{"formula": "La₂RuCuSb₄", "sg": "P4̄m2, no. 115", "xc": "PET-OMat-S (machine-learned potential)", "lowest zone-center optical phonon frequency (negative if imaginary) [1/cm]": 26.82}
{"formula": "Al₄NP₃", "sg": "R3m, no. 160", "xc": "PBE", "directional harmonic mean hole mass ⟨1/mh*⟩⁻¹ [m0]": 0.359, "modulus of rigidity (Hill average) [GPa]": 43.65, "modulus of elasticity (Hill average) [GPa]": 113.2, "elastic stiffness constant C11 [GPa]": 144.9, "elastic stiffness constant C12 [GPa]": 68.70}
{"formula": "ordered Sc₀.₂₅Ga₀.₅Al₀.₂₅N", "sg": "Pm, no. 6", "case": "+2% uniaxial strain along [010]", "xc": "SevenNet-l3i5 (machine-learned potential)", "average volume per atom [A^3/atom]": 12}
{"formula": "ZrGeO₄", "sg": "Cmmm, no. 65", "xc": "PBEsol", "a-axis length [Å]": 6.537, "length of lattice vector b [Å]": 6.678, "unit-cell edge length c [Å]": 3.060, "calculated density [g/cm³]": 5.664, "average nearest-neighbor distance ⟨dNN⟩ [Å]": 1.942, "distance from zirconium to the closest atom in its first coordination shell [Å]": 2.059}
{"formula": "CuGaSe₂", "sg": "P3m1, no. 156", "xc": "PBE", "ΔEf [eV per atom]": -0.4, "experimental value": "CuGaSe2 (I-42d): formation enthalpy = -316.6 kJ/mol"}
{"formula": "ZrSSe", "sg": "P3m1, no. 156", "case": "+2.4% uniaxial strain along [11-20]", "xc": "PBE+D3(BJ)", "average volume per atom [A^3/atom]": 23}
{"formula": "In3AlSb4", "sg": "Pmm2", "case": "+1.5% biaxial strain in the (100) plane", "xc": "SevenNet-0 (machine-learned potential)", "average volume per atom [A^3/atom]": 35}
{"formula": "BP", "case": "sheet", "xc": "PBE", "remark": "without LO-TO splitting", "highest Γ-point phonon frequency [1/cm]": 957}
{"formula": "SbVS₄", "case": "atomically thin sheet", "xc": "PBE", "electronic DOS in a window of about ±0.2 eV centered on the Fermi energy [states/eV per atom]": 0.465, "spin polarization near EF [%]": 38.01, "maximum spin magnetic moment on a single atom [Bohr magnetons]": 0.435}
{"formula": "Ba₄PbO₅", "sg": "I4/mmm, no. 139", "xc": "PBEsol", "directional harmonic mean hole mass ⟨1/mh*⟩⁻¹ [m0]": 0.443}
{"formula": "InScSe₃", "sg": "P6₃/mmc, no. 194", "xc": "LDA", "bulk elastic modulus [GPa]": 66}
{"formula": "Ir6MoSi6", "sg": "P6/mmm", "xc": "r2SCAN", "electronic DOS in a window of about ±0.4 eV centered on the Fermi energy [states/eV per atom]": 0.322, "spin polarization near EF [%]": 35.29, "maximum spin magnetic moment on a single atom [Bohr magnetons]": 1.575}
{"formula": "SiC", "sg": "P3m1, no. 156", "xc": "PBE0@PBE", "calculated minimum direct band gap [eV]": 4.562, "experimental value": "SiC (cubic, F-43m): smallest direct gap = 6.0 eV (300 K)"}
{"formula": "NbCrCSi", "sg": "Pmm2, no. 25", "xc": "PBE", "calculated energy band gap [eV]": 0.0}
{"formula": "CsY2CAs", "sg": "P4mm", "case": "-0.5% biaxial strain in the (001) plane", "xc": "HSE06@PBE", "calculated minimum direct band gap [eV]": 1.356}
{"formula": "delafossite PdCoO₂", "case": "+2.4% uniaxial strain along [11-20]", "xc": "PBE", "average volume per atom [A^3/atom]": 11}
{"formula": "InSbNi₂O₆", "sg": "R3, no. 146", "case": "+2% biaxial strain in the (0001) plane", "xc": "MACE-MPA-0 (machine-learned potential)", "strain energy Es [meV per atom]": 9.195, "mean in-plane stress (negative in compression) [GPa]": 6.352}
{"formula": "WS₂", "sg": "P6₃/mmc, no. 194", "case": "-1.5% uniaxial strain along [1-100]", "xc": "PBE+D3(BJ)", "average transverse strain [%]": 0.255}
{"formula": "PbFe₂SnO₆", "sg": "R3, no. 146", "case": "+2.25% shear strain between [1-100] and [11-20]", "xc": "PBEsol", "maximum spin magnetic moment on a single atom [Bohr magnetons]": 3.739}
{"formula": "cubic Ba₂BiTaO₆", "case": "+1% biaxial strain in the (110) plane", "xc": "HSEsol", "calculated energy band gap [eV]": 3.6, "experimental value": "Ba2BiTaO6 (R-3): band gap = 3.2 eV (film, 40 nm, optical absorption)"}
{"formula": "LiPd₂FeO₄", "sg": "C2/m, no. 12", "case": "+2% biaxial strain in the (010) plane", "xc": "PBE", "a-axis length [Å]": 12.29, "length of lattice vector b [Å]": 2.783, "unit-cell edge length c [Å]": 5.157, "calculated density [g/cm³]": 6.443, "average nearest-neighbor distance ⟨dNN⟩ [Å]": 1.925, "distance from oxygen to the closest atom in its first coordination shell [Å]": 1.867}
{"formula": "Hf₅Zr₂N₇", "sg": "C2/m, no. 12", "xc": "PBE", "distance from hafnium to the closest atom in its first coordination shell [Å]": 2.233, "largest Hf–ligand distance in the first coordination shell [Å]": 2.286}
{"formula": "ordered Mg₀.₅Zn₀.₅Se", "sg": "R3m, no. 160", "xc": "PBEsol", "remark": "without LO-TO splitting", "highest Γ-point phonon frequency [1/cm]": 323}
{"formula": "ordered HfS₁.₅Se₀.₅", "sg": "P3m1, no. 156", "xc": "LDA", "remark": "doubtful: it includes the strain energy of another functional's geometry", "ΔEf [eV per atom]": -1.6}